Simulation summary

We ran r²SCAN on ZrGeO4 in Pmn21 and found that its lattice constant a is 3.096 Å, its lattice constant b is 9.331 Å, its lattice constant c is 4.614 Å, its density is 5.677 g/cm³, its mean distance to the nearest neighbour is 1.941 Å and its shortest distance from Zr to its first shell of neighbours is 2.045 Å.
When ordered Ga0.5Al0.5N in P3m1 (P3m1 order with 12% unlike pairs) is calculated with r²SCAN (remark: doubtful: it includes the strain energy of another functional's geometry), the formation energy is -1.10 eV/atom.
When Gd3Ir6In5 in Immm is calculated with PBE+U, the formation energy is -0.42 eV/atom.
When MoCrO5S in Pm (-1.5% biaxial strain in the (001) plane, other dimensions held) is calculated with PBE+D3(BJ), the mean distance to the nearest neighbour is 1.722 Å, the shortest distance from S to its first shell of neighbours is 1.997 Å and the longest distance from S to its first shell of neighbours is 1.997 Å.
When A15 V3Ga in Pm-3n is calculated with PBE, the lattice constant a is 4.787 Å, the density is 6.738 g/cm³ and the mean distance to the nearest neighbour is 2.464 Å. In experiments on it, a = 4.818 Å and the density is 6.64 g/cm³ (x-ray lattice parameters).
When AlMoN2 in P-3m1 (on the lattice of VMoN2) is calculated with LDA, the density of states within about 0.2 eV of the Fermi level is 0.266 states/eV per atom and the mean Fermi velocity is 6.254 10⁵ m/s.
When InGaAlN3 in Cm (+2.4% biaxial strain in the (010) plane) is calculated with PBE, the mean electron effective mass is 0.13 m_e.
We ran PBE on AgCuO in Cmme (+2% uniaxial strain along [001]) and found that its energy relative to the unstrained cell is 0.266 meV/atom and its uniaxial stress, positive in tension is 0.206 GPa.
We ran PBE0@PBE on KLaZr2O6 in I-42m and found that its calculated band gap is 6.44 eV.
We ran PBE+D3 on Cd6S4TeSe in R3 and found that its volume is 27.3 Å³/atom.
We ran HSE06@PBE on aluminum phosphate in P-421m and found that its calculated band gap is 5.76 eV. When AlPO4 (phase not stated) is measured, the optical gap is 8.1 eV.
We ran PBE+D3(BJ) on ZrPtS4 in P2/m (-1% biaxial strain in the (100) plane) and found that its lattice constant a is 5.655 Å, its lattice constant b is 3.573 Å, its lattice constant c is 5.771 Å, its density is 5.912 g/cm³, its mean distance to the nearest neighbour is 2.447 Å and its shortest distance from S to its first shell of neighbours is 2.418 Å.